DFT results

Q: What does DFT-r2SCAN give for CaB₂O₄(II)?
A: The total magnetic moment per atom is 0.00 μB/atom.

Task: estimate the DFT-r2SCAN result for Sr₁₀Mg₅W₃Mo₂O₃₀ in I4/m.
Answer: total magnetic moment per atom 0.00 μB/atom

Task: estimate the DFT-HSE06 result for Sc₅Pt₂Au₃PbSn₂Bi₂ in Imm2.
Answer: total magnetic moment per atom 0.00 μB/atom

Q: What does DFT-r2SCAN give for Na₄RuGe in P4/nmm?
A: The total magnetic moment per atom is 0.00 μB/atom.

Q: What does DFT-r2SCAN give for CuHg₂AlTe₄ in I4̄2m?
A: The total magnetic moment per atom is 0.00 μB/atom.

Q: What does DFT-r2SCAN give for LiBaAlTe3 in Cmcm?
A: The total magnetic moment per atom is 0.00 μB/atom.

Q: What does DFT-r2SCAN give for PrZn₃P₃ in P6₃/mmc (remark: 4f moments left out)?
A: The total magnetic moment per atom is 0.00 μB/atom.

Q: What does SCAN give for AlSnNbO₆ in P4₂nm?
A: The total magnetic moment per atom is 0.00 μB/atom.

In experiments on Co0.25Pt0.75 (Pm-3m), the saturation moment per atom is 0.61 μB.
Task: estimate the DFT-r2SCAN result for CoPt₃ in Cmmm.
Answer: total magnetic moment per atom 0.77 μB/atom

Q: What does DFT (LDA) give for Cu₃In in P6₃/mmc?
A: The total magnetic moment per atom is 0.00 μB/atom.

Task: estimate the DFT-HSE06 result for AlRhO₃ in R3c.
Answer: total magnetic moment per atom 0.00 μB/atom

Q: What does DFT-PBEsol give for HfSi₂ in Fddd?
A: The total magnetic moment per atom is 0.00 μB/atom.

Task: estimate the DFT-r2SCAN result for Y₅Bi₂O₆F₉ in Cmc2₁.
Answer: total magnetic moment per atom 0.00 μB/atom

Task: estimate the DFT-r2SCAN result for Mg6AsP3 in Ia-3.
Answer: total magnetic moment per atom 0.00 μB/atom

Task: estimate the HSE06+D3 result for P₂Te₂S in R3̄m.
Answer: total magnetic moment per atom 0.00 μB/atom

Q: What does DFT-r2SCAN give for Zr₃Nb₂Ge₃ in P6₃/mcm?
A: The total magnetic moment per atom is 0.00 μB/atom.

Q: What does r²SCAN+rVV10 give for K₂ZrSb₂Se₆ in C2/m?
A: The total magnetic moment per atom is 0.00 μB/atom.

Task: estimate the DFT-r2SCAN result for CuBe₂AlO₄ in P3̄m1.
Answer: total magnetic moment per atom 0.00 μB/atom

Q: What does HSE06+D3 give for Y2TeSe2 in Immm?
A: The total magnetic moment per atom is 0.00 μB/atom.

Q: What does r²SCAN+rVV10 give for U₈VMo₂Tc in Pmmm?
A: The total magnetic moment per atom is 0.00 μB/atom.

Task: estimate the DFT-HSE06 result for Cd2Au2O7 in Fd-3m.
Answer: total magnetic moment per atom 0.00 μB/atom

Q: What does DFT-r2SCAN give for Sr₃Ga₂Ge₄ in P31m?
A: The total magnetic moment per atom is 0.00 μB/atom.

Task: estimate the DFT-r2SCAN result for Li2IrSi3 in P63/mmc.
Answer: total magnetic moment per atom 0.00 μB/atom

Task: estimate the DFT-r2SCAN result for Fe5Co2Ni in P4/mmm.
Answer: total magnetic moment per atom 2.35 μB/atom